Calculated properties

According to DFT-PBE, a sheet of MoWO₆ (in-plane ε_xx = ε_yy = +0.8%) (remark: doubtful) has a VBM depth below vacuum of 8.2 eV.
Measurements on unstrained Si3N4 (P31c) find a volume of 10.49 Å³/atom (diffraction). At the PET-OMAD-S+D3(BJ) (machine-learned potential) level, alpha-trisilicon tetranitride (space group P31c, trigonal) (under biaxial strain of +3% in the (0001) plane) shows an atomic volume of 11 Å3/atom.
According to DFT (r2SCAN), Rh₅B₄ (space group P6₃/mmc, hexagonal) (under biaxial strain of +2.4% in the (10-10) plane) (remark: doubtful) has a density of electronic states g(E) within roughly 0.4 eV on either side of the Fermi level of 0.327 states/eV per atom.
According to DFT-PBE, a sheet of SnSTe (remark: doubtful) has an electron work function of 5.0 eV.
At the DFT-PBEsol level, KLaNbRuO6 (space group F-43m) shows a magnetization M of 0.1 μB per atom.
According to rev-vdW-DF2, Ge₄SSe₃ (space group Pm, monoclinic) (under biaxial strain of -2% in the (001) plane) has a unit cell dimension a of 4.284 Å, a unit cell dimension b of 3.763 Å, a c of 10.95 Å, a mass per unit volume of 5.264 g/cc, a mean nearest-neighbour distance of 2.533 Å and a shortest Ge–neighbor distance in the first coordination shell of 2.442 Å.
According to DFT-PBEsol, HfZr (space group P-3m1) has a formation energy of 0.0 eV/atom.
At the r²SCAN+rVV10 level, NiPt₂Pd₃Ge₃ (space group Pm, monoclinic) (remark: doubtful: it includes the strain energy of another functional's geometry) shows a formation energy of -0.5 eV/atom.
Measurements on unstrained Fe (γ, Fm-3m) find an ordered moment of 0.7 μB (for Fe, neutron diffraction). At the DFT-PBE level, Fe (elemental iron) (space group I4/mmm, tetragonal) (under uniaxial strain of +2.4% in the [001] direction) shows a density of electronic states g(E) within roughly 0.4 eV on either side of the Fermi level of 1.209 states/eV per atom, an ω_max(Γ) of the simulation cell of 269.4 cm-1, a max. atomic spin moment m_s of 1.660 Bohr magnetons and a stress along the uniaxial loading direction (positive for tension) of 5.303 GPa.
At the DFT (r2SCAN) level, HfZr3N4 (space group C2/m) (-1% uniaxial strain along [100]) shows an atomic volume of 12 Å3/atom.
According to DFT (LDA), SnVSe₄ (space group P-3m1, trigonal) (under biaxial strain of -2.4% in the (0001) plane) has a spin polarisation near the Fermi level of 30.97 % and a max. atomic spin moment m_s of 0.973 Bohr magnetons.
According to DFT (LDA), MoNbN₂ (space group P-6m2, hexagonal) (at p = 10 GPa) has a calculated E_gap of 0.0 eV.
Experimentally, unstrained MgO (rock-salt, Fm-3m) has a band gap of 7.8 eV (approximate). According to rSCAN, MgO (magnesium monoxide) (space group R-3m, rhombohedral) (under biaxial strain of +1.5% in the (0001) plane) has a calculated minimum direct energy gap of 4.549 eV.
According to DFT-PBEsol, a sheet of Nb₂PdS₃Se₃ (in-plane ε_xx = ε_yy = +4.8%) has a density of electronic states g(E) within roughly 0.2 eV on either side of the Fermi level of 0.148 states/eV per atom, a strain energy per atom of 44.33 meV atom⁻¹ and an average in-plane stress (tensile positive) of 4.276 N/m.
According to DFT-PBE, a sheet of ZrHf₂Se₆ (in-plane ε_xx = ε_yy = +1.5%) has a hole conductivity effective mass (directional harmonic mean) of 0.161 mₑ.
At the DFT-PBE level, GeSi₂ (space group I-4m2, tetragonal) (under uniaxial strain of +2% in the [001] direction) shows a hole conductivity effective mass (directional harmonic mean) of 0.159 mₑ.
In experiments on CdSe (P63mc), the band gap is 1.73 eV (wurtzite). According to PW91, wurtzite cadmium(II) selenide (space group P6₃mc, hexagonal) has a calculated minimum direct energy gap of 0.628 eV.
At the PET-MAD-S 1.6+D3(BJ) (machine-learned potential) level, SnGeF₈ (space group C2/m, monoclinic) shows a B_0 of 54 GPa.
Experimentally, InP (P63mc) has a band gap of 1.42 eV (nanostructure, 300 K, photoluminescence). According to HSE03, wurtzite indium monophosphide (space group P6₃mc, hexagonal) (under biaxial strain of -2% in the (0001) plane) has a calculated minimum direct energy gap of 1.405 eV.
Experiment gives VN (Fm-3m) a volume of 8.77 Å³/atom (diffraction). At the GFN1-xTB (tight binding) level, rock-salt vanadium(III) nitride shows an atomic volume of 8 Å3/atom.
At the vdW-DF-C09 level, SnZrSrPbO₆ (space group P4/mmm, tetragonal) shows a formation energy of -2.6 eV/atom.
At the PBE+D3 level, Li₅SbO (space group F-43m, cubic) shows a calculated minimum direct energy gap of 0.823 eV.
According to DFT (r2SCAN), NiTiO3 (space group R3c) (+1% biaxial strain in the (0001) plane) has an ε_zz (z normal to the (0001) plane) of -0.938 %.
At the rev-vdW-DF2 level, TiSnTe₄ (space group P-3m1, trigonal) (at p = 3 GPa) shows an atomic volume of 27 Å3/atom.